DFT results

At the PBEsol level, InAl2As2Sb (space group Imm2) shows a density of 4.610 g/cm³, a mean distance to the nearest neighbour of 2.525 Å, a lattice constant a of 4.204 Å, a lattice constant b of 12.69 Å, a lattice constant c of 5.947 Å and a mean distance from the In site to its 4 nearest neighbours of 2.704 Å. According to r²SCAN, KP2 (space group Fd-3m) has a density of 2.777 g/cm³, a mean distance to the nearest neighbour of 2.934 Å, a lattice constant a of 7.848 Å and a mean distance from the P site to its 6 nearest neighbours of 2.775 Å. At the PBE level, PtRuNi2Si4 (space group Pm) shows a density of 8.125 g/cm³, a mean distance to the nearest neighbour of 2.360 Å, a lattice constant a of 5.446 Å, a lattice constant b of 3.196 Å, a lattice constant c of 6.175 Å and a β of the conventional cell of 90.48 °. At the PBE level, PdRu3Ge2Si2 (space group Pm) shows a density of 8.659 g/cm³, a mean distance to the nearest neighbour of 2.457 Å, a lattice constant a of 5.826 Å, a lattice constant b of 3.081 Å, a lattice constant c of 6.529 Å and a β of the conventional cell of 90.96 °. At the PBEsol level, Na2PdAgF6 (space group Fm-3m) shows a density of 4.046 g/cm³, a mean distance to the nearest neighbour of 2.251 Å, a lattice constant a of 8.501 Å and a mean distance from the Na site to its 12 nearest neighbours of 3.007 Å. According to PBE, ordered Ta0.5Nb0.5P (space group R-3m) has a density of 8.569 g/cm³, a mean distance to the nearest neighbour of 2.530 Å, a lattice constant a of 3.580 Å, a lattice constant c of 17.59 Å and a mean distance from the P site to its 6 nearest neighbours of 2.534 Å. At the PBE+D3(BJ) level, VSe2 (space group R3m) shows a density of 6.086 g/cm³, a mean distance to the nearest neighbour of 2.477 Å, a lattice constant a of 3.297 Å, a lattice constant c of 18.16 Å and a mean distance from the V site to its 6 nearest neighbours of 2.478 Å. At the rVV10 level, ordered Cd0.5Zn0.5S (space group P-6m2) shows a density of 3.941 g/cm³, a mean distance to the nearest neighbour of 2.401 Å, a lattice constant a of 4.063 Å, a lattice constant c of 14.26 Å and a mean distance from the Cd site to its 3 nearest neighbours of 2.440 Å. At the PBE level, ordered In0.6Sc0.4N (space group R-3m) shows a density of 6.737 g/cm³, a mean distance to the nearest neighbour of 2.301 Å, a lattice constant a of 3.294 Å and a mean distance from the In site to its 6 nearest neighbours of 2.348 Å. At the PBEsol level, YNi3 (space group Pm-3m) shows a density of 8.058 g/cm³, a mean distance to the nearest neighbour of 2.683 Å, a lattice constant a of 3.794 Å and a mean distance from the Ni site to its 12 nearest neighbours of 2.683 Å. At the PBE level, NbCr3O8 (space group Pm) shows a density of 4.577 g/cm³, a mean distance to the nearest neighbour of 1.911 Å, a lattice constant a of 4.816 Å, a lattice constant b of 2.997 Å, a lattice constant c of 9.477 Å and a β of the conventional cell of 90.49 °. At the PBE level, B1 AlN shows a density of 4.041 g/cm³, a mean distance to the nearest neighbour of 2.035 Å, a lattice constant a of 4.069 Å and a shortest distance from Al to another atom of 2.035 Å. In experiments on it, a = 4.045 Å (rock-salt (B1), X-ray powder diffraction). In experiments on AlN (point group 6mm, P63mc), the density is 3.26 g/cm³. According to PBEsol, Al6P3AsSb2 (space group Pm) has a density of 3.369 g/cm³, a mean distance to the nearest neighbour of 2.429 Å, a lattice constant a of 7.021 Å, a lattice constant b of 4.055 Å, a lattice constant c of 9.922 Å and a β of the conventional cell of 90.12 °. According to PBEsol, Mg2Cu3O5 (space group R3m) has a density of 4.653 g/cm³, a mean distance to the nearest neighbour of 1.939 Å, a lattice constant a of 3.197 Å, a lattice constant c of 38.61 Å and a mean distance from the Cu site to its 4 nearest neighbours of 1.942 Å. At the PBE+D3(BJ) level, Hf3S4Se2 (space group P3m1) shows a density of 6.759 g/cm³, a mean distance to the nearest neighbour of 2.569 Å, a lattice constant a of 3.642 Å and a lattice constant c of 17.57 Å. At the PBE level, ReTe2 (space group Pa-3) (+0.8% biaxial strain parallel to (110)) shows a density of 10.26 g/cm³, a mean distance to the nearest neighbour of 2.711 Å, a shortest distance from Te to its first shell of neighbours of 2.704 Å, a longest distance from Te to its first shell of neighbours of 3.033 Å and a strain normal to the (110) plane of -0.587 %. In the lab, unstrained ReTe2 (orthorhombic, Pbca) shows a density of 9.712 g/cm³ (X-ray density). At the PBE level, CdAl (space group R-3m) shows a density of 5.751 g/cm³. According to PBE, rock-salt TlI (-0.5% biaxial strain parallel to (001)) has a density of 6.134 g/cm³, a mean distance to the nearest neighbour of 3.545 Å, a shortest distance from Tl to its first shell of neighbours of 3.545 Å, a longest distance from Tl to its first shell of neighbours of 3.568 Å and a strain normal to the (001) plane of 0.136 %. Experimentally, unstrained TlI (phase not stated) has a density of 7.1 g/cm³ (one of two forms listed, form not named). At the r²SCAN level, PbHgSSe (space group Pmm2) shows a density of 6.614 g/cm³, a mean distance to the nearest neighbour of 2.685 Å, a lattice constant a of 4.402 Å, a lattice constant b of 4.606 Å, a lattice constant c of 6.424 Å and a mean distance from the Hg site to its 4 nearest neighbours of 2.650 Å. At the r²SCAN level, Ta2TiMoC2 (space group P3m1) shows a density of 11.06 g/cm³, a mean distance to the nearest neighbour of 2.158 Å, a lattice constant a of 3.076 Å, a lattice constant c of 9.703 Å and a mean distance from the Ti site to its 3 nearest neighbours of 2.138 Å. At the PBEsol level, B2 CoFe (space group Pm-3m) shows a density of 8.591 g/cm³, a mean distance to the nearest neighbour of 2.433 Å, a lattice constant a of 2.810 Å and a shortest distance from Co to another atom of 2.433 Å. Measurements on CoFe (Pm-3m) find a density of 8.23 g/cm³ (wairauite, calculated from X-ray cell) and a = 2.86 Å (wairauite). According to LDA, o-HfO2 (space group Pca21) has a density of 10.94 g/cm³, a mean distance to the nearest neighbour of 2.042 Å, a lattice constant a of 5.166 Å, a lattice constant b of 4.965 Å, a lattice constant c of 4.983 Å and a shortest distance from Hf to another atom of 2.014 Å. Experimentally, HfO2 (phase not stated) has a density of 10.108 g/cm³ (X-ray diffraction). At the PBE+D3(BJ) level, VS2 (space group Pa-3) shows a density of 3.920 g/cm³, a mean distance to the nearest neighbour of 2.264 Å, a lattice constant a of 5.798 Å and a shortest distance from V to another atom of 2.439 Å. At the PBE level, IrCo2NiGe2 (space group P-4m2) shows a density of 10.49 g/cm³, a mean distance to the nearest neighbour of 2.393 Å, a lattice constant a of 3.680 Å, a lattice constant c of 6.007 Å and a mean distance from the Co site to its 13 nearest neighbours of 2.837 Å. At the PBEsol level, GaCoO3 (space group Pm-3m) shows a density of 6.064 g/cm³, a mean distance to the nearest neighbour of 1.973 Å, a lattice constant a of 3.644 Å and a mean distance from the Ga site to its 12 nearest neighbours of 2.577 Å. At the PBEsol level, SnPbSi2O8 (space group Pm) shows a density of 6.807 g/cm³, a mean distance to the nearest neighbour of 1.877 Å, a lattice constant a of 4.449 Å, a lattice constant b of 2.992 Å, a lattice constant c of 9.346 Å and a β of the conventional cell of 90.13 °. According to PBEsol, Hf3GeO8 (space group P-4m2) has a density of 9.491 g/cm³, a mean distance to the nearest neighbour of 2.012 Å, a lattice constant a of 3.511 Å, a lattice constant c of 10.45 Å and a mean distance from the Ge site to its 4 nearest neighbours of 1.971 Å. According to PBEsol, GeTiO4 (space group Pmmm) has a density of 5.166 g/cm³, a mean distance to the nearest neighbour of 1.909 Å, a lattice constant a of 2.900 Å, a lattice constant b of 6.392 Å, a lattice constant c of 6.399 Å and a mean distance from the Ti site to its 6 nearest neighbours of 1.937 Å. According to PBE, RbHg2BO3F2 (space group R32) has a density of 4.851 g/cm³, a mean distance to the nearest neighbour of 1.928 Å, a lattice constant a of 5.252 Å, a lattice constant c of 25.08 Å and a mean distance from the Hg site to its 4 nearest neighbours of 2.241 Å. At the PBE level, HfVN2 (space group P-6m2) shows a density of 10.45 g/cm³, a mean distance to the nearest neighbour of 2.147 Å, a lattice constant a of 2.969 Å, a lattice constant c of 5.361 Å and a mean distance from the V site to its 6 nearest neighbours of 2.116 Å. At the PBEsol level, Cr2MnB2 (space group P4/mbm) (remark: not the ground state) shows a density of 7.021 g/cm³, a mean distance to the nearest neighbour of 2.025 Å, a lattice constant a of 5.480 Å, a lattice constant c of 2.844 Å and a mean distance from the Cr site to its 6 nearest neighbours of 2.158 Å. According to PBE, rhombohedral Bi (space group R-3m) has a density of 9.420 g/cm³, a mean distance to the nearest neighbour of 3.108 Å, a lattice constant a of 4.585 Å, a lattice constant c of 12.14 Å and a mean distance from the Bi site to its 3 nearest neighbours of 3.108 Å. In the lab, it shows a density of 9.8 g/cm³ (native bismuth) and a = 4.546, c = 11.862 Å (rhombohedral layered (hexagonal setting), single crystal, 300 K, X-ray diffraction).